Calculated properties

Calculations on rhombohedral GaRhAc2O6 [#148] (temperature: 300) with Boltzmann equation in PET-MAD (on a structure that the potential relaxed and DFT didn't) yield a direction-averaged lattice thermal conductivity at 300 K from the phonon BTE with a machine-learning interatomic potential of 2.10 W/(m K), a phonon thermal conductivity in the direction of highest conductivity at 300 K from Boltzmann transport calculations with an ML potential of 2.40 W/(m K), a lowest directional lattice thermal conductivity at 300 K from the Boltzmann transport equation with a machine-learning interatomic potential of 2.00 W/(m K), a ratio of κ_L along the most conductive direction to that along the least conductive at 300 K (Boltzmann transport, ML interatomic potential) of 1.20, a mean phonon thermal conductivity κ_ph at 300 K for isotopically pure material (Boltzmann transport, machine-learned force field) of 2.20 W/(m K) and an average phonon linewidth-to-frequency ratio at 300 K from the Boltzmann transport equation with a machine-learned interatomic potential of 5.2 %.

With Boltzmann equation in PET-MAD, on a structure that the potential relaxed and DFT didn't, we obtain for hexagonal ZrI2 [#194] (temperature: 300) a direction-averaged lattice thermal conductivity at 300 K from the phonon BTE with a machine-learning interatomic potential of 8.20 W/(m K), a phonon thermal conductivity in the direction of highest conductivity at 300 K from Boltzmann transport calculations with an ML potential of 12.02 W/(m K), a lowest directional lattice thermal conductivity at 300 K from the Boltzmann transport equation with a machine-learning interatomic potential of 0.57 W/(m K), a ratio of κ_L along the most conductive direction to that along the least conductive at 300 K (Boltzmann transport, ML interatomic potential) of 21.01, a mean phonon thermal conductivity κ_ph at 300 K for isotopically pure material (Boltzmann transport, machine-learned force field) of 8.26 W/(m K) and an average phonon linewidth-to-frequency ratio at 300 K from the Boltzmann transport equation with a machine-learned interatomic potential of 0.8 %.

With Boltzmann equation in PET-MAD (on a structure that the potential relaxed and DFT didn't), we obtain for rutile ZnF2 (temperature: 300) a direction-averaged lattice thermal conductivity at 300 K from the phonon BTE with a machine-learning interatomic potential of 7.20 W/(m K), a phonon thermal conductivity in the direction of highest conductivity at 300 K from Boltzmann transport calculations with an ML potential of 8.70 W/(m K), a lowest directional lattice thermal conductivity at 300 K from the Boltzmann transport equation with a machine-learning interatomic potential of 6.50 W/(m K), a ratio of κ_L along the most conductive direction to that along the least conductive at 300 K (Boltzmann transport, ML interatomic potential) of 1.34, a mean phonon thermal conductivity κ_ph at 300 K for isotopically pure material (Boltzmann transport, machine-learned force field) of 7.30 W/(m K) and an average phonon linewidth-to-frequency ratio at 300 K from the Boltzmann transport equation with a machine-learned interatomic potential of 3.5 %.

With Boltzmann equation in PET-MAD, on a structure that the potential relaxed and DFT didn't, we obtain for hexagonal Ba3Co(CN)3 [#176] (temperature: 300) a direction-averaged lattice thermal conductivity at 300 K from the phonon BTE with a machine-learning interatomic potential of 1.83 W/(m K), a phonon thermal conductivity in the direction of highest conductivity at 300 K from Boltzmann transport calculations with an ML potential of 3.12 W/(m K), a lowest directional lattice thermal conductivity at 300 K from the Boltzmann transport equation with a machine-learning interatomic potential of 1.19 W/(m K), a ratio of κ_L along the most conductive direction to that along the least conductive at 300 K (Boltzmann transport, ML interatomic potential) of 2.62, a mean phonon thermal conductivity κ_ph at 300 K for isotopically pure material (Boltzmann transport, machine-learned force field) of 1.84 W/(m K) and an average phonon linewidth-to-frequency ratio at 300 K from the Boltzmann transport equation with a machine-learned interatomic potential of 6.2 %.

With Boltzmann equation in PET-MAD, on a structure that the potential relaxed and DFT didn't, we obtain for alphaII-VO(PO4) (temperature: 300) a direction-averaged lattice thermal conductivity at 300 K from the phonon BTE with a machine-learning interatomic potential of 7.86 W/(m K), a phonon thermal conductivity in the direction of highest conductivity at 300 K from Boltzmann transport calculations with an ML potential of 10.57 W/(m K), a lowest directional lattice thermal conductivity at 300 K from the Boltzmann transport equation with a machine-learning interatomic potential of 2.44 W/(m K), a ratio of κ_L along the most conductive direction to that along the least conductive at 300 K (Boltzmann transport, ML interatomic potential) of 4.32, a mean phonon thermal conductivity κ_ph at 300 K for isotopically pure material (Boltzmann transport, machine-learned force field) of 7.87 W/(m K) and an average phonon linewidth-to-frequency ratio at 300 K from the Boltzmann transport equation with a machine-learned interatomic potential of 1.7 %.

Calculations on monoclinic HfSe3 [#11] (temperature: 300) with Boltzmann equation in PET-OMAD (on a structure that the potential relaxed and DFT didn't) yield a direction-averaged lattice thermal conductivity at 300 K from the phonon BTE with a machine-learning interatomic potential of 3.60 W/(m K), a phonon thermal conductivity in the direction of highest conductivity at 300 K from Boltzmann transport calculations with an ML potential of 5.50 W/(m K), a lowest directional lattice thermal conductivity at 300 K from the Boltzmann transport equation with a machine-learning interatomic potential of 0.30 W/(m K), a ratio of κ_L along the most conductive direction to that along the least conductive at 300 K (Boltzmann transport, ML interatomic potential) of 15.78, a mean phonon thermal conductivity κ_ph at 300 K for isotopically pure material (Boltzmann transport, machine-learned force field) of 3.60 W/(m K) and an average phonon linewidth-to-frequency ratio at 300 K from the Boltzmann transport equation with a machine-learned interatomic potential of 2.7 %.

With Boltzmann equation in PET-MAD, on a structure that the potential relaxed and DFT didn't, we obtain for hexagonal LaPO4 [#180] (temperature: 300) a direction-averaged lattice thermal conductivity at 300 K from the phonon BTE with a machine-learning interatomic potential of 2.45 W/(m K), a phonon thermal conductivity in the direction of highest conductivity at 300 K from Boltzmann transport calculations with an ML potential of 3.90 W/(m K), a lowest directional lattice thermal conductivity at 300 K from the Boltzmann transport equation with a machine-learning interatomic potential of 1.73 W/(m K), a ratio of κ_L along the most conductive direction to that along the least conductive at 300 K (Boltzmann transport, ML interatomic potential) of 2.26, a mean phonon thermal conductivity κ_ph at 300 K for isotopically pure material (Boltzmann transport, machine-learned force field) of 2.48 W/(m K) and an average phonon linewidth-to-frequency ratio at 300 K from the Boltzmann transport equation with a machine-learned interatomic potential of 2.5 %. When LaPO4 (P21/c) is measured, the thermal conductivity is 3.61 W/(m K) (polycrystal, 298 K, from thermal diffusivity).

Calculations on monoclinic Tl2Cu2Sn3Se8 [#12] (temperature: 300) with Boltzmann equation in PET-MAD, on a structure that the potential relaxed and DFT didn't yield a direction-averaged lattice thermal conductivity at 300 K from the phonon BTE with a machine-learning interatomic potential of 0.69 W/(m K), a phonon thermal conductivity in the direction of highest conductivity at 300 K from Boltzmann transport calculations with an ML potential of 0.96 W/(m K), a lowest directional lattice thermal conductivity at 300 K from the Boltzmann transport equation with a machine-learning interatomic potential of 0.24 W/(m K), a ratio of κ_L along the most conductive direction to that along the least conductive at 300 K (Boltzmann transport, ML interatomic potential) of 3.92, a mean phonon thermal conductivity κ_ph at 300 K for isotopically pure material (Boltzmann transport, machine-learned force field) of 0.70 W/(m K) and an average phonon linewidth-to-frequency ratio at 300 K from the Boltzmann transport equation with a machine-learned interatomic potential of 3.7 %.

With Boltzmann equation in PET-MAD, on a structure that the potential relaxed and DFT didn't, we obtain for rhombohedral KSbB2O6 [#148] (temperature: 300) a direction-averaged lattice thermal conductivity at 300 K from the phonon BTE with a machine-learning interatomic potential of 6.60 W/(m K), a phonon thermal conductivity in the direction of highest conductivity at 300 K from Boltzmann transport calculations with an ML potential of 8.95 W/(m K), a lowest directional lattice thermal conductivity at 300 K from the Boltzmann transport equation with a machine-learning interatomic potential of 1.90 W/(m K), a ratio of κ_L along the most conductive direction to that along the least conductive at 300 K (Boltzmann transport, ML interatomic potential) of 4.71, a mean phonon thermal conductivity κ_ph at 300 K for isotopically pure material (Boltzmann transport, machine-learned force field) of 6.68 W/(m K) and an average phonon linewidth-to-frequency ratio at 300 K from the Boltzmann transport equation with a machine-learned interatomic potential of 1.6 %.

With Boltzmann equation in PET-MAD, on a structure that the potential relaxed and DFT didn't, we obtain for hexagonal GaRhO3 [#194] (temperature: 300, grain: 20) a direction-averaged lattice thermal conductivity at 300 K from the phonon BTE with a machine-learning interatomic potential of 58.85 W/(m K), a phonon thermal conductivity in the direction of highest conductivity at 300 K from Boltzmann transport calculations with an ML potential of 75.50 W/(m K), a lowest directional lattice thermal conductivity at 300 K from the Boltzmann transport equation with a machine-learning interatomic potential of 25.55 W/(m K), a ratio of κ_L along the most conductive direction to that along the least conductive at 300 K (Boltzmann transport, ML interatomic potential) of 2.95, a mean phonon thermal conductivity κ_ph at 300 K for isotopically pure material (Boltzmann transport, machine-learned force field) of 60.08 W/(m K) and an average phonon linewidth-to-frequency ratio at 300 K from the Boltzmann transport equation with a machine-learned interatomic potential of 0.6 %.

Calculations on hexagonal Be3B3C3N [#194] (temperature: 300) with Boltzmann equation in PET-MAD, on a structure that the potential relaxed and DFT didn't yield a direction-averaged lattice thermal conductivity at 300 K from the phonon BTE with a machine-learning interatomic potential of 63.88 W/(m K), a mean phonon thermal conductivity κ_ph at 300 K for isotopically pure material (Boltzmann transport, machine-learned force field) of 66.10 W/(m K), an average phonon linewidth-to-frequency ratio at 300 K from the Boltzmann transport equation with a machine-learned interatomic potential of 0.5 %, a relative weight of the Wigner coherence term in κ_lat at 300 K (BTE with an ML interatomic potential) of 1 %, a relative contribution of four-phonon processes to the scattering of heat-carrying modes at 300 K, from the Boltzmann transport equation with a machine-learned potential of 3 % and a mean free path above which phonons carry half of the heat at 300 K (Boltzmann transport, machine-learned potential) of 83.9 nm.

With Boltzmann equation in PET-OMAD (on a structure that the potential relaxed and DFT didn't), we obtain for monoclinic SrBeP2 [#11] (temperature: 300) a direction-averaged lattice thermal conductivity at 300 K from the phonon BTE with a machine-learning interatomic potential of 7.60 W/(m K), a phonon thermal conductivity in the direction of highest conductivity at 300 K from Boltzmann transport calculations with an ML potential of 11.20 W/(m K), a lowest directional lattice thermal conductivity at 300 K from the Boltzmann transport equation with a machine-learning interatomic potential of 4.60 W/(m K), a ratio of κ_L along the most conductive direction to that along the least conductive at 300 K (Boltzmann transport, ML interatomic potential) of 2.44, a mean phonon thermal conductivity κ_ph at 300 K for isotopically pure material (Boltzmann transport, machine-learned force field) of 7.60 W/(m K) and an average phonon linewidth-to-frequency ratio at 300 K from the Boltzmann transport equation with a machine-learned interatomic potential of 1.4 %.

With Boltzmann equation in PET-MAD, on a structure that the potential relaxed and DFT didn't, we obtain for orthorhombic PbHg2Se2Br2 [#24] (temperature: 300) a direction-averaged lattice thermal conductivity at 300 K from the phonon BTE with a machine-learning interatomic potential of 0.30 W/(m K), a phonon thermal conductivity in the direction of highest conductivity at 300 K from Boltzmann transport calculations with an ML potential of 0.39 W/(m K), a lowest directional lattice thermal conductivity at 300 K from the Boltzmann transport equation with a machine-learning interatomic potential of 0.25 W/(m K), a ratio of κ_L along the most conductive direction to that along the least conductive at 300 K (Boltzmann transport, ML interatomic potential) of 1.57, a mean phonon thermal conductivity κ_ph at 300 K for isotopically pure material (Boltzmann transport, machine-learned force field) of 0.31 W/(m K) and an average phonon linewidth-to-frequency ratio at 300 K from the Boltzmann transport equation with a machine-learned interatomic potential of 5.7 %.

Calculations on orthorhombic BaB2S4 [#66] (temperature: 300) with Boltzmann equation in PET-MAD, on a structure that the potential relaxed and DFT didn't yield a direction-averaged lattice thermal conductivity at 300 K from the phonon BTE with a machine-learning interatomic potential of 7.25 W/(m K), a phonon thermal conductivity in the direction of highest conductivity at 300 K from Boltzmann transport calculations with an ML potential of 16.04 W/(m K), a lowest directional lattice thermal conductivity at 300 K from the Boltzmann transport equation with a machine-learning interatomic potential of 2.72 W/(m K), a ratio of κ_L along the most conductive direction to that along the least conductive at 300 K (Boltzmann transport, ML interatomic potential) of 5.90, a mean phonon thermal conductivity κ_ph at 300 K for isotopically pure material (Boltzmann transport, machine-learned force field) of 7.50 W/(m K) and an average phonon linewidth-to-frequency ratio at 300 K from the Boltzmann transport equation with a machine-learned interatomic potential of 1.6 %.

With Boltzmann equation in PET-MAD, on a structure that the potential relaxed and DFT didn't, we obtain for CsGaS2-mC16 (temperature: 300) a direction-averaged lattice thermal conductivity at 300 K from the phonon BTE with a machine-learning interatomic potential of 1.40 W/(m K), a phonon thermal conductivity in the direction of highest conductivity at 300 K from Boltzmann transport calculations with an ML potential of 3.16 W/(m K), a lowest directional lattice thermal conductivity at 300 K from the Boltzmann transport equation with a machine-learning interatomic potential of 0.50 W/(m K), a ratio of κ_L along the most conductive direction to that along the least conductive at 300 K (Boltzmann transport, ML interatomic potential) of 6.25, a mean phonon thermal conductivity κ_ph at 300 K for isotopically pure material (Boltzmann transport, machine-learned force field) of 1.44 W/(m K) and an average phonon linewidth-to-frequency ratio at 300 K from the Boltzmann transport equation with a machine-learned interatomic potential of 4.9 %.

Calculations on rhombohedral In6UO12 [#148] (temperature: 300) with Boltzmann equation in PET-OMat, on a structure that the potential relaxed and DFT didn't yield a direction-averaged lattice thermal conductivity at 300 K from the phonon BTE with a machine-learning interatomic potential of 4.51 W/(m K), a phonon thermal conductivity in the direction of highest conductivity at 300 K from Boltzmann transport calculations with an ML potential of 5.64 W/(m K), a lowest directional lattice thermal conductivity at 300 K from the Boltzmann transport equation with a machine-learning interatomic potential of 3.95 W/(m K), a ratio of κ_L along the most conductive direction to that along the least conductive at 300 K (Boltzmann transport, ML interatomic potential) of 1.43, a mean phonon thermal conductivity κ_ph at 300 K for isotopically pure material (Boltzmann transport, machine-learned force field) of 4.51 W/(m K) and an average phonon linewidth-to-frequency ratio at 300 K from the Boltzmann transport equation with a machine-learned interatomic potential of 3.1 %.

Calculations on rhombohedral NaBaIn3P3 [#166] (temperature: 300) with Boltzmann equation in PET-MAD, on a structure that the potential relaxed and DFT didn't yield a direction-averaged lattice thermal conductivity at 300 K from the phonon BTE with a machine-learning interatomic potential of 5.18 W/(m K), a mean phonon thermal conductivity κ_ph at 300 K for isotopically pure material (Boltzmann transport, machine-learned force field) of 5.20 W/(m K), an average phonon linewidth-to-frequency ratio at 300 K from the Boltzmann transport equation with a machine-learned interatomic potential of 1.3 %, a relative weight of the Wigner coherence term in κ_lat at 300 K (BTE with an ML interatomic potential) of 14 %, a relative contribution of four-phonon processes to the scattering of heat-carrying modes at 300 K, from the Boltzmann transport equation with a machine-learned potential of 7 % and a mean free path above which phonons carry half of the heat at 300 K (Boltzmann transport, machine-learned potential) of 42.2 nm.

With Boltzmann equation in PET-MAD, on a structure that the potential relaxed and DFT didn't, we obtain for La2Th3O9 [P-3m1] (temperature: 300) a direction-averaged lattice thermal conductivity at 300 K from the phonon BTE with a machine-learning interatomic potential of 4.06 W/(m K), a phonon thermal conductivity in the direction of highest conductivity at 300 K from Boltzmann transport calculations with an ML potential of 4.58 W/(m K), a lowest directional lattice thermal conductivity at 300 K from the Boltzmann transport equation with a machine-learning interatomic potential of 3.03 W/(m K), a ratio of κ_L along the most conductive direction to that along the least conductive at 300 K (Boltzmann transport, ML interatomic potential) of 1.51, a mean phonon thermal conductivity κ_ph at 300 K for isotopically pure material (Boltzmann transport, machine-learned force field) of 4.06 W/(m K) and an average phonon linewidth-to-frequency ratio at 300 K from the Boltzmann transport equation with a machine-learned interatomic potential of 3.3 %.

With Boltzmann equation in PET-MAD, on a structure that the potential relaxed and DFT didn't, we obtain for RbSrBi [Pnma] (temperature: 300) a direction-averaged lattice thermal conductivity at 300 K from the phonon BTE with a machine-learning interatomic potential of 0.99 W/(m K), a phonon thermal conductivity in the direction of highest conductivity at 300 K from Boltzmann transport calculations with an ML potential of 1.21 W/(m K), a lowest directional lattice thermal conductivity at 300 K from the Boltzmann transport equation with a machine-learning interatomic potential of 0.77 W/(m K), a ratio of κ_L along the most conductive direction to that along the least conductive at 300 K (Boltzmann transport, ML interatomic potential) of 1.56, a mean phonon thermal conductivity κ_ph at 300 K for isotopically pure material (Boltzmann transport, machine-learned force field) of 0.99 W/(m K) and an average phonon linewidth-to-frequency ratio at 300 K from the Boltzmann transport equation with a machine-learned interatomic potential of 1.8 %.

With Boltzmann equation in PET-MAD, on a structure that the potential relaxed and DFT didn't, we obtain for trigonal NaBi2InO6 [#143] (temperature: 300) a direction-averaged lattice thermal conductivity at 300 K from the phonon BTE with a machine-learning interatomic potential of 1.34 W/(m K), a mean phonon thermal conductivity κ_ph at 300 K for isotopically pure material (Boltzmann transport, machine-learned force field) of 1.34 W/(m K), an average phonon linewidth-to-frequency ratio at 300 K from the Boltzmann transport equation with a machine-learned interatomic potential of 5.5 %, a relative weight of the Wigner coherence term in κ_lat at 300 K (BTE with an ML interatomic potential) of 38 %, a relative contribution of four-phonon processes to the scattering of heat-carrying modes at 300 K, from the Boltzmann transport equation with a machine-learned potential of 13 % and a mean free path above which phonons carry half of the heat at 300 K (Boltzmann transport, machine-learned potential) of 14.5 nm.

With Boltzmann equation in PET-MAD, on a structure that the potential relaxed and DFT didn't, we obtain for KBeB3N4 [P63/mmc] (temperature: 300) a direction-averaged lattice thermal conductivity at 300 K from the phonon BTE with a machine-learning interatomic potential of 18.35 W/(m K), a phonon thermal conductivity in the direction of highest conductivity at 300 K from Boltzmann transport calculations with an ML potential of 26.43 W/(m K), a lowest directional lattice thermal conductivity at 300 K from the Boltzmann transport equation with a machine-learning interatomic potential of 2.19 W/(m K), a ratio of κ_L along the most conductive direction to that along the least conductive at 300 K (Boltzmann transport, ML interatomic potential) of 12.06, a mean phonon thermal conductivity κ_ph at 300 K for isotopically pure material (Boltzmann transport, machine-learned force field) of 19.95 W/(m K) and an average phonon linewidth-to-frequency ratio at 300 K from the Boltzmann transport equation with a machine-learned interatomic potential of 4.3 %.

Calculations on AuScS2 [P63/mmc] (temperature: 300) with Boltzmann equation in PET-MAD, on a structure that the potential relaxed and DFT didn't yield a direction-averaged lattice thermal conductivity at 300 K from the phonon BTE with a machine-learning interatomic potential of 8.68 W/(m K), a phonon thermal conductivity in the direction of highest conductivity at 300 K from Boltzmann transport calculations with an ML potential of 9.58 W/(m K), a lowest directional lattice thermal conductivity at 300 K from the Boltzmann transport equation with a machine-learning interatomic potential of 8.24 W/(m K), a ratio of κ_L along the most conductive direction to that along the least conductive at 300 K (Boltzmann transport, ML interatomic potential) of 1.16, a mean phonon thermal conductivity κ_ph at 300 K for isotopically pure material (Boltzmann transport, machine-learned force field) of 8.71 W/(m K) and an average phonon linewidth-to-frequency ratio at 300 K from the Boltzmann transport equation with a machine-learned interatomic potential of 1.5 %.

Calculations on Na2Zn2O3 [C2/m] (temperature: 300) with Boltzmann equation in PET-MAD, on a structure that the potential relaxed and DFT didn't yield a direction-averaged lattice thermal conductivity at 300 K from the phonon BTE with a machine-learning interatomic potential of 5.03 W/(m K), a phonon thermal conductivity in the direction of highest conductivity at 300 K from Boltzmann transport calculations with an ML potential of 6.41 W/(m K), a lowest directional lattice thermal conductivity at 300 K from the Boltzmann transport equation with a machine-learning interatomic potential of 3.49 W/(m K), a ratio of κ_L along the most conductive direction to that along the least conductive at 300 K (Boltzmann transport, ML interatomic potential) of 1.84, a mean phonon thermal conductivity κ_ph at 300 K for isotopically pure material (Boltzmann transport, machine-learned force field) of 5.08 W/(m K) and an average phonon linewidth-to-frequency ratio at 300 K from the Boltzmann transport equation with a machine-learned interatomic potential of 3.4 %.

With Boltzmann equation in PET-MAD, on a structure that the potential relaxed and DFT didn't, we obtain for Ba2GaTaO6 [Fm-3m] (temperature: 300) a direction-averaged lattice thermal conductivity at 300 K from the phonon BTE with a machine-learning interatomic potential of 9.61 W/(m K), a phonon thermal conductivity in the direction of highest conductivity at 300 K from Boltzmann transport calculations with an ML potential of 9.61 W/(m K), a lowest directional lattice thermal conductivity at 300 K from the Boltzmann transport equation with a machine-learning interatomic potential of 9.61 W/(m K), a ratio of κ_L along the most conductive direction to that along the least conductive at 300 K (Boltzmann transport, ML interatomic potential) of 1.00, a mean phonon thermal conductivity κ_ph at 300 K for isotopically pure material (Boltzmann transport, machine-learned force field) of 9.66 W/(m K) and an average phonon linewidth-to-frequency ratio at 300 K from the Boltzmann transport equation with a machine-learned interatomic potential of 1.8 %.

With Boltzmann equation in PET-MAD, on a structure that the potential relaxed and DFT didn't, we obtain for tetragonal Ca2ZnN2 [#139] (temperature: 300) a direction-averaged lattice thermal conductivity at 300 K from the phonon BTE with a machine-learning interatomic potential of 10.13 W/(m K), a phonon thermal conductivity in the direction of highest conductivity at 300 K from Boltzmann transport calculations with an ML potential of 10.83 W/(m K), a lowest directional lattice thermal conductivity at 300 K from the Boltzmann transport equation with a machine-learning interatomic potential of 9.78 W/(m K), a ratio of κ_L along the most conductive direction to that along the least conductive at 300 K (Boltzmann transport, ML interatomic potential) of 1.11, a mean phonon thermal conductivity κ_ph at 300 K for isotopically pure material (Boltzmann transport, machine-learned force field) of 10.64 W/(m K) and an average phonon linewidth-to-frequency ratio at 300 K from the Boltzmann transport equation with a machine-learned interatomic potential of 1.8 %.

With Boltzmann equation in PET-OMat, on a structure that the potential relaxed and DFT didn't, we obtain for cubic TaRuP [#216] (temperature: 300) a direction-averaged lattice thermal conductivity at 300 K from the phonon BTE with a machine-learning interatomic potential of 28.57 W/(m K), a phonon thermal conductivity in the direction of highest conductivity at 300 K from Boltzmann transport calculations with an ML potential of 28.57 W/(m K), a lowest directional lattice thermal conductivity at 300 K from the Boltzmann transport equation with a machine-learning interatomic potential of 28.57 W/(m K), a ratio of κ_L along the most conductive direction to that along the least conductive at 300 K (Boltzmann transport, ML interatomic potential) of 1.00, a mean phonon thermal conductivity κ_ph at 300 K for isotopically pure material (Boltzmann transport, machine-learned force field) of 29.17 W/(m K) and an average phonon linewidth-to-frequency ratio at 300 K from the Boltzmann transport equation with a machine-learned interatomic potential of 0.5 %.

Calculations on delafossite CuRhO2 [R-3m] (temperature: 300) with Boltzmann equation in PET-MAD (on a structure that the potential relaxed and DFT didn't) yield a direction-averaged lattice thermal conductivity at 300 K from the phonon BTE with a machine-learning interatomic potential of 53.40 W/(m K), a phonon thermal conductivity in the direction of highest conductivity at 300 K from Boltzmann transport calculations with an ML potential of 53.90 W/(m K), a lowest directional lattice thermal conductivity at 300 K from the Boltzmann transport equation with a machine-learning interatomic potential of 53.2 W/(m K), a ratio of κ_L along the most conductive direction to that along the least conductive at 300 K (Boltzmann transport, ML interatomic potential) of 1.01, a mean phonon thermal conductivity κ_ph at 300 K for isotopically pure material (Boltzmann transport, machine-learned force field) of 54.50 W/(m K) and an average phonon linewidth-to-frequency ratio at 300 K from the Boltzmann transport equation with a machine-learned interatomic potential of 2.8 %.

With Boltzmann equation in PET-MAD, on a structure that the potential relaxed and DFT didn't, we obtain for cubic NaScSn [#216] (temperature: 300, grain: 50) a direction-averaged lattice thermal conductivity at 300 K from the phonon BTE with a machine-learning interatomic potential of 6.93 W/(m K), a phonon thermal conductivity in the direction of highest conductivity at 300 K from Boltzmann transport calculations with an ML potential of 6.93 W/(m K), a lowest directional lattice thermal conductivity at 300 K from the Boltzmann transport equation with a machine-learning interatomic potential of 6.93 W/(m K), a ratio of κ_L along the most conductive direction to that along the least conductive at 300 K (Boltzmann transport, ML interatomic potential) of 1.00, a mean phonon thermal conductivity κ_ph at 300 K for isotopically pure material (Boltzmann transport, machine-learned force field) of 7.02 W/(m K) and an average phonon linewidth-to-frequency ratio at 300 K from the Boltzmann transport equation with a machine-learned interatomic potential of 1.2 %.

Calculations on orthorhombic LaAuO3 [#62] (temperature: 300) with Boltzmann equation in PET-MAD, on a structure that the potential relaxed and DFT didn't yield a direction-averaged lattice thermal conductivity at 300 K from the phonon BTE with a machine-learning interatomic potential of 5.29 W/(m K), a phonon thermal conductivity in the direction of highest conductivity at 300 K from Boltzmann transport calculations with an ML potential of 8.36 W/(m K), a lowest directional lattice thermal conductivity at 300 K from the Boltzmann transport equation with a machine-learning interatomic potential of 2.62 W/(m K), a ratio of κ_L along the most conductive direction to that along the least conductive at 300 K (Boltzmann transport, ML interatomic potential) of 3.19, a mean phonon thermal conductivity κ_ph at 300 K for isotopically pure material (Boltzmann transport, machine-learned force field) of 5.30 W/(m K) and an average phonon linewidth-to-frequency ratio at 300 K from the Boltzmann transport equation with a machine-learned interatomic potential of 1.8 %.

With Boltzmann equation in PET-MAD, on a structure that the potential relaxed and DFT didn't, we obtain for wolframite-type ScTaO4 (temperature: 300) a direction-averaged lattice thermal conductivity at 300 K from the phonon BTE with a machine-learning interatomic potential of 8.63 W/(m K), a phonon thermal conductivity in the direction of highest conductivity at 300 K from Boltzmann transport calculations with an ML potential of 11.25 W/(m K), a lowest directional lattice thermal conductivity at 300 K from the Boltzmann transport equation with a machine-learning interatomic potential of 5.76 W/(m K), a ratio of κ_L along the most conductive direction to that along the least conductive at 300 K (Boltzmann transport, ML interatomic potential) of 1.95, a mean phonon thermal conductivity κ_ph at 300 K for isotopically pure material (Boltzmann transport, machine-learned force field) of 8.64 W/(m K) and an average phonon linewidth-to-frequency ratio at 300 K from the Boltzmann transport equation with a machine-learned interatomic potential of 1.8 %.

Calculations on tetragonal Na5LaW4O16 [#88] (temperature: 300) with Boltzmann equation in PET-MAD, on a structure that the potential relaxed and DFT didn't yield a direction-averaged lattice thermal conductivity at 300 K from the phonon BTE with a machine-learning interatomic potential of 1.03 W/(m K), a phonon thermal conductivity in the direction of highest conductivity at 300 K from Boltzmann transport calculations with an ML potential of 1.06 W/(m K), a lowest directional lattice thermal conductivity at 300 K from the Boltzmann transport equation with a machine-learning interatomic potential of 1.01 W/(m K), a ratio of κ_L along the most conductive direction to that along the least conductive at 300 K (Boltzmann transport, ML interatomic potential) of 1.05, a mean phonon thermal conductivity κ_ph at 300 K for isotopically pure material (Boltzmann transport, machine-learned force field) of 1.03 W/(m K) and an average phonon linewidth-to-frequency ratio at 300 K from the Boltzmann transport equation with a machine-learned interatomic potential of 4.8 %.

With Boltzmann equation in PET-MAD, on a structure that the potential relaxed and DFT didn't, we obtain for monoclinic LaNbO4 [#15] (temperature: 300) a direction-averaged lattice thermal conductivity at 300 K from the phonon BTE with a machine-learning interatomic potential of 3.19 W/(m K), a phonon thermal conductivity in the direction of highest conductivity at 300 K from Boltzmann transport calculations with an ML potential of 3.87 W/(m K), a lowest directional lattice thermal conductivity at 300 K from the Boltzmann transport equation with a machine-learning interatomic potential of 2.38 W/(m K), a ratio of κ_L along the most conductive direction to that along the least conductive at 300 K (Boltzmann transport, ML interatomic potential) of 1.63, a mean phonon thermal conductivity κ_ph at 300 K for isotopically pure material (Boltzmann transport, machine-learned force field) of 3.19 W/(m K) and an average phonon linewidth-to-frequency ratio at 300 K from the Boltzmann transport equation with a machine-learned interatomic potential of 3.1 %.